DFT results

r2SCAN predicts that B2O3 in #9 has a volume per atom of 7.2 Å^3/atom. Experiment gives B2O3 (P3121) a volume of 9.05 Å³/atom (diffraction).
r2SCAN gives InW4O12 in #229 (no spin) a volume per atom of 13.3 Å^3/atom.
r²SCAN+rVV10 gives YIF8 in #2 a volume per atom of 14.1 Å^3/atom.
HSE06 predicts that TlFeO(CO3) in #29 has a volume per atom of 15.0 Å^3/atom.
r2SCAN predicts that ordered Ba0.4Sr0.6O in #164 has a volume per atom of 18.8 Å^3/atom.
r2SCAN predicts that SrSn2Sb2As4 in #164 has a volume per atom of 27.1 Å^3/atom.
r2SCAN predicts that Nb3Mo2C in #11 has a volume per atom of 15.2 Å^3/atom.
r²SCAN+rVV10 gives Bi2RuO5 in #71 a volume per atom of 13.5 Å^3/atom.
r²SCAN+U gives Ga3VO6 in #15 a volume per atom of 10.6 Å^3/atom.
r²SCAN+U+rVV10 predicts that NiPd2F6 in #14 has a volume per atom of 12.7 Å^3/atom.
r²SCAN+rVV10 gives Fe2ZrS7 in #31 a volume per atom of 16.5 Å^3/atom.
r2SCAN gives Tl2Sn2TaO5 in P1 a volume per atom of 19.7 Å^3/atom.